Simulation summary

DFT (r2SCAN) run on cubic In1 Li1 (Pm-3m, no. 221) finished: average volume per atom = 19.1 Å³/atom [measured: In1 Li1 (Fd-3m): volume = 19.53 Å³/atom (diffraction)]
GW (G0W0@PBE) run on rhombohedral MoS2, biaxially strained by +1.5% in the (0001) plane finished: computed band gap = 1.09 eV
DFT-PBE run on orthorhombic Ge2 N4 Sn1 (Imma, no. 74) finished: average volume per atom = 11.4 Å³/atom
DFT-PBEsol run on WZ GaAs finished: computed band gap = 0.39 eV [measured: GaAs (F-43m): band gap = 1.42 eV (298 K, direct)]
GLLB-SC run on rhombohedral Al3 O6 Y1 (R3, no. 146), uniaxial ε_[0001] = +2.4%, ε⊥ = 0 finished: computed smallest direct gap = 8.653 eV
Stillinger-Weber (force field) run on trigonal Hg1 S3 Se3 Zn5 (P3m1, no. 156) finished: C44 = 30.58 GPa, Poisson's ratio (Voigt–Reuss–Hill average) = 0.321, polycrystalline longitudinal elastic wave velocity vl = 4.678 km s⁻¹, shear sound speed (polycrystalline) = 2.404 km s⁻¹, Debye temperature from elastic constants = 285.0 K
PET-MAD-S 1.6 (machine-learned potential) run on TiTaNbN3 (C2/c) finished: average volume per atom = 10.3 Å³/atom
DFT-PBE run on monoclinic Ge3 N8 Si2 Zr1 (Pm, no. 6) finished: density = 4.444 g/cc, mean distance to the closest neighbouring atom = 1.805 Å, cell parameter a = 8.061 Å, lattice parameter b = 3.098 Å, c = 8.070 Å, conventional-cell β = 117.8 deg
SevenNet-l3i5 (machine-learned potential) run on CoFePd3Ni3 (P-4m2) (remark: without LO-TO splitting) finished: highest optical phonon frequency at Γ = 241 1/cm
Stillinger-Weber (force field) run on monoclinic Cd2 S7 Se1 Zn6 (Cm, no. 8) finished: incompressibility = 77 GPa
DFT-PBEsol run on cubic CsPbF3 (Pm-3m) finished: E_f = -2.48 eV/atom
DFT-PBE run on cubic Pd (Fm-3m, no. 225) (remark: doubtful) finished: D(E) averaged from about 0.4 eV below to about 0.4 eV above EF = 1.683 states/eV per atom
PW91 run on hexagonal InFeO3 finished: magnetic moment = 0.93 μB per atom
DFT (LDA) run on tetragonal Br1 F1 Na1 (I4/mmm, no. 139), external pressure of 4.5 GPa finished: electron effective mass = 0.57 m_0
DFT-PBE run on tetragonal Ba1 O6 Pb1 Zr2 (P4/mmm, no. 123), biaxially strained by +0.5% in the (001) plane finished: cell parameter a = 4.231 Å, c = 8.390 Å, density = 6.888 g/cc, mean distance to the closest neighbouring atom = 2.277 Å, distance from lead to the closest atom in its first coordination shell = 2.971 Å, d_max from Pb to its first coordination shell = 2.992 Å
DFT-PBEsol run on trigonal In1 Li1 Te2 (P3m1, no. 156), biaxially strained by +0.75% in the (0001) plane finished: computed band gap = 0.00 eV [measured: unstrained In1 Li1 Te2 (chalcopyrite, I-42d): band gap = 1.46 eV]